Computed values

Compound, Space group, experiment, Functional, Computed energy band gap [eV]
W3MoS8, P-6m2, "Mo0.25W0.75S2 (alloy, P63/mmc): band gap = 2.27 eV (1 layer, 300 K, scanning tunnelling spectroscopy)", HSE06, 1.37